With HSE, we obtain for SnLa3O6 [R-3] a formation enthalpy of -2.98 eV/atom.

With r²SCAN, we obtain for NiCo3 [P6_3/mmc] an elongation of the equilibrium crystal shape of 1.001, an equilibrium morphology flatness of 1, a percentage of total facet area from the dominant form in the equilibrium morphology of 41 %, a ⟨γ⟩_Wulff of 2.52 J m-2, a formation energy of a 5 nm nanoparticle of 0.190 eV/atom and a sphericity of the equilibrium crystal shape of 0.95.

Calculations on Y27GeB53 [P-6m2] with r²SCAN yield a net magnetization of 0.00 μB per atom.

With the RPA on parting layers (on PBEsol's orbitals, with r²SCAN+D4's spacing and relaxation), we obtain for Li2HfI6 [R-3] a RPA exfoliation energy of 10.0 meV/Å^2.

Calculations on TiAl7Cu8O16 [R-3m] with B3LYP yield a calculated electronic band gap of 2.53 eV.

Calculations on a (011)-oriented surface of Ru9CoMn3 [P1] with r²SCAN yield an E_surf of 2.41 J m-2.

Calculations on Ge_{N} in MgC20N2F28 [P-1] with the study of a defect (r²SCAN+rVV10, along one configuration coordinate) yield a full width at half height of the defect luminescence band at 300 K of 0.50 eV and a defect Huang-Rhys factor S of 12.2.

With RPBE, we obtain for a (111)-oriented surface of Rh6Ti2B [Fm-3m] a RPBE adsorption energy of O of -0.55 eV.

With a hydrogen-like model (on r²SCAN+rVV10's band mass), we obtain for Na_{i} in SbAs3Te6 [P2_1/m] (remark: a hydrogen-like estimate) a donor CTL below the CB minimum of 0.00 eV and a depth of the deepest CTL from the closest band edge of 0.00 eV.

Calculations on a (311)-oriented surface of Cu4HfMg [F-43m] with r²SCAN yield an E_surf of 1.78 J m-2.

With r²SCAN+rVV10, against HSE06's band edges, we obtain for N_{S} in Cd2HgS3 [Cc] a donor CTL below the CB minimum of 1.09 eV, an EA − EV of 0.43 eV and a depth of the deepest CTL from the closest band edge of 0.43 eV.

With r²SCAN, we obtain for a (112)-oriented surface of Sc11Ge10 [I4/mmm] an E_surf of 1.28 J m-2.

With the study of a defect (r²SCAN, against HSE06's band edges, with one trapped carrier's self-interaction removed), we obtain for Cu_{Al} in ordered In0.75Al0.25P [P-43m] an energy of formation of the defect with the Fermi energy at the gap centre, in the growth limit that favours it of 1.26 eV.

With r²SCAN, we obtain for a (100)-oriented surface of Ga4NiCa [Cmcm] (NM calculation) an E_surf of 1.06 J m-2.

With r²SCAN+rVV10, we obtain for Bi5Pt2 [C2/c] a modulus of elasticity in shear of 22 GPa and a Young's modulus of 61 GPa.

Calculations on TiS2 [R3m] with r²SCAN+rVV10 yield a mean atomic volume of 19.4 Å³/atom. In experiments on TiS2 (C2/m), the volume is 39.12 Å³/atom (diffraction).

With r²SCAN+U ΔSCF, scaled to measurement, we obtain for Gd2BaSi3O10 [P2_1/m] an est. first 4f-to-5d transition energy of Ce(III) in absorption of 3.74 eV.

Calculations on a (110)-oriented surface of gamma′-PdFe3N with r²SCAN yield an E_surf of 2.07 J m-2.

With an optimally tuned hybrid with spin-orbit coupling, we obtain for In3AlAs4 [P-43m] a calculated electronic band gap of 0.97 eV.

Calculations on LaY2Ge4 [Immm] with r²SCAN yield a mean atomic volume of 23.2 Å³/atom.

Calculations on Li2In2SiSe6 [Cc] with r²SCAN yield a formation enthalpy of -0.91 eV/atom.

With HSE, we obtain for GaMg2SbN4 [Pc] a calculated electronic band gap of 2.92 eV.

Calculations on a (01-18)-oriented surface of ordered Cs0.5K0.5ClO4 [R-3m] with r²SCAN yield an E_surf of 0.18 J m-2.

With r²SCAN+D4, we obtain for Au2O7Se2 [Pba2] a modulus of elasticity in shear of 17 GPa and a Young's modulus of 43 GPa.